First-principles data

## orthorhombic Mo₃Al [#71]
DFT-PBEsol results
lattice parameter a: 3.151 Å
b: 4.378 Å
unit-cell edge length c: 8.761 Å
density: 8.653 g/cc
average nearest-neighbor distance: 2.641 Å
closest atom–atom distance: 2.622 Å
experimental value: Mo3Al (Pm-3n): density = 8.619 g/cm³ (X-ray)

## tetragonal CuSnO₂ [#99], 2D slab, 1 layer
vdW-DF results
remark: doubtful
mean density of states in a window of roughly ±0.2 eV centred on E_F: 0.254 states/eV per atom

## trigonal LiInTe₂(11-20) slab [#156], 4.5 Å film
DFT-PBEsol results
average nearest-neighbor distance: 2.678 Å
z_max − z_min of the slab's atomic positions: 3.199 Å
closest atom–atom distance: 2.641 Å

## monoclinic ordered Zr₀.₅Ti₀.₅Si₂ [#6]
r2SCAN+rVV10 results
mean density of states in a window of roughly ±0.4 eV centred on E_F: 0.242 states/eV per atom

## beta-Co
PW91 results
mean density of states in a window of roughly ±0.2 eV centred on E_F: 1.115 states/eV per atom
mean Fermi speed: 3.855 10⁵ m/s
spin polarisation in the vicinity of the Fermi level: -73.75 %
highest spin magnetic moment among all atomic sites: 1.626 Bohr magnetons
experimental value: Co (cubic close-packed (fcc), nanocrystalline, Fm-3m): ordered moment = 1.8 μB (film, 21.6 nm, for Co, 300 K, SQUID magnetometry)

## monoclinic TiSiGe(100) slab [#12], 20.6 Å film
DFT (LDA) results
remark: doubtful: it includes the strain energy of another functional's geometry
surface formation energy: 1.71 J/m²

## Ga2PAs [P3m1], (11-20) surface, 9.8 Å film
DFT-PBE results
conduction band minimum below the vacuum level: 3.85 eV

## monoclinic ordered MgGa₁.₅Al₀.₅O₄ [#8], V_Ga[0] center (4-fold site), 28-atom cell, from the pure elements
MACE-MPA-0+D3(BJ) (machine-learned potential) results
energy of formation: 9.16 eV

## tetragonal Cs₂PdI₆(100) slab [#139], 9.2 Å film
HSE06@PBE results
calculated minimum vertical band gap: 1.773 eV

## CuAl3 [R-3m], (010) surface, 7.0 Å film
DFT-r2SCAN results
work function: 4.23 eV

## rhombohedral ordered SnS₁.₅Se₀.₅ [#166]
DFT (LDA) results
lattice parameter a: 7.386 Å
unit-cell edge length c: 17.67 Å
density: 4.923 g/cc
average nearest-neighbor distance: 2.580 Å
mean Sn–neighbor distance (6 nearest neighbors): 2.590 Å

## Hf5Zr2N7 [R-3m], C substituting for N (site 4 of 4), 14.3% C
DFT-r2SCAN results
lattice parameter a: 3.219 Å
unit-cell edge length c: 55.18 Å
average bond length at the dopant site (6 nearest neighbors): 2.275 Å
volumetric strain based on volume per atom: 1.139 %

## trigonal CdZn₂Te₃ [#156]
PET-OMat-S+D3(BJ) (machine-learned potential) results
volume: 30.3 A^3/atom

## MgCdTe2 [P3m1], neutral Mg vacancy, 36-atom cell, from the pure elements
MACE-MPA-0 (machine-learned potential) results
energy of formation: 2.28 eV

## PbTiO3 [I4/mcm]
DFT-PBEsol results
density: 8.351 g/cc
average nearest-neighbor distance: 2.105 Å
lattice parameter a: 5.537 Å
unit-cell edge length c: 7.864 Å
mean Pb–neighbor distance (12 nearest neighbors): 2.774 Å
experimental value: PbTiO3 (P4mm): density = 7.9 g/cm³ (single crystal)

## orthorhombic WGeSi [#65]
DFT-PBEsol results
lattice parameter a: 4.610 Å
b: 8.006 Å
unit-cell edge length c: 4.608 Å
density: 11.11 g/cc
average nearest-neighbor distance: 2.631 Å
closest atom–atom distance: 2.589 Å

## full-Heusler Co₂FeSi, In_Si center, 1 in 8
DFT-PBE results
remark: doubtful
mean density of states in a window of roughly ±0.4 eV centred on E_F: 0.677 states/eV per atom
spin polarisation in the vicinity of the Fermi level: -41.13 %

## Fe5Co2 [C2/m], (110) surface, 7.7 Å film
MEAM (force field) results
surface formation energy: 2.42 J/m²

## columbite TiO₂
DFT-PBEsol results
lattice parameter a: 4.539 Å
b: 5.498 Å
unit-cell edge length c: 4.882 Å
density: 4.354 g/cc
average nearest-neighbor distance: 1.869 Å
closest atom–atom distance: 1.869 Å
experimental value: a = 4.531, b = 5.501, c = 4.906 Å (powder, on the paper's own axes), density = 4350 kg/m³, or 4.35 g/cm³ (α-PbO2 type, orthorhombic, theoretical (X-ray) density)

## Sn₃Se₃S₂O, 2D slab
r2SCAN+D3(BJ) results
VBM depth below vacuum: 6.47 eV

## defect chalcopyrite HgGa₂Se₄ [#82]
DFT-PBEsol results
lattice parameter a: 5.737 Å
unit-cell edge length c: 10.85 Å
experimental value: a = 5.715, c = 10.78 Å (defect chalcopyrite, 298 K)

## trigonal GeBiSb₃Te₇ [#156], Ge_Te[0] center (site 6 of 7), 36-atom cell
rev-vdW-DF2 results
mean outward NN displacement Δr around the defect: -0.200 Å
max. displacement of host atoms: 0.202 Å

## YVO4 [I41/amd], (100) surface, 3.6 Å film
DFT-PBEsol results
surface formation energy: 0.65 J/m²

## monoclinic Sc₂GaAl₃N₆ [#8], V_Sc[0] center (site 1 of 2), 36-atom cell
DFT-r2SCAN results
total spin moment m_s of the cell: 3 Bohr magnetons
highest spin magnetic moment among all atomic sites: 0.536 Bohr magnetons

## ferroelectric NaNO₂
DFT-PBE results
formation energy from the elements: -0.90 eV/atom
experimental value: formation enthalpy = -358.65 kJ/mol (298 K)

## rhombohedral ordered Sn₀.₂₅Si₀.₂₅Ge₀.₅(11-20) slab [#160], 6.2 Å film, hydrogen-capped
DFT-PBE results
conduction band minimum below the vacuum level: 3.38 eV

## CuPt-ordered InGaSb2 [R3m], (11-20) surface, 4.5 Å film
DFT (LDA) results
conduction band minimum below the vacuum level: 3.98 eV

## cubic Si [#217], P_Si center (site 2 of 4), 2.17% P
DFT-PBE results
remark: doubtful
total spin moment m_s of the cell: 0.278 Bohr magnetons
highest spin magnetic moment among all atomic sites: 0.003 Bohr magnetons

## monoclinic ZrTiSn₃Se₁₀ [#8]
PBE+D3(BJ) results
mean density of states in a window of roughly ±0.4 eV centred on E_F: 0.288 states/eV per atom
formation energy referenced to the C2/m phases of Zr₂Sn₃Se₁₀ and Ti₂Sn₃Se₁₀: 1.954 meV per atom

## PtPdGe2 [Pmc21]
optB88-vdW results
remark: doubtful: it includes the strain energy of another functional's geometry
formation energy from the elements: -0.41 eV/atom

## HfNBr, V_N[0] center in a sheet, 24-atom cell, from the pure elements
SevenNet-l3i5 (machine-learned potential) results
energy of formation: 4.35 eV

## HfSi2N4 [Cc]
DFT-PBE results
formation energy from the elements: -1.05 eV/atom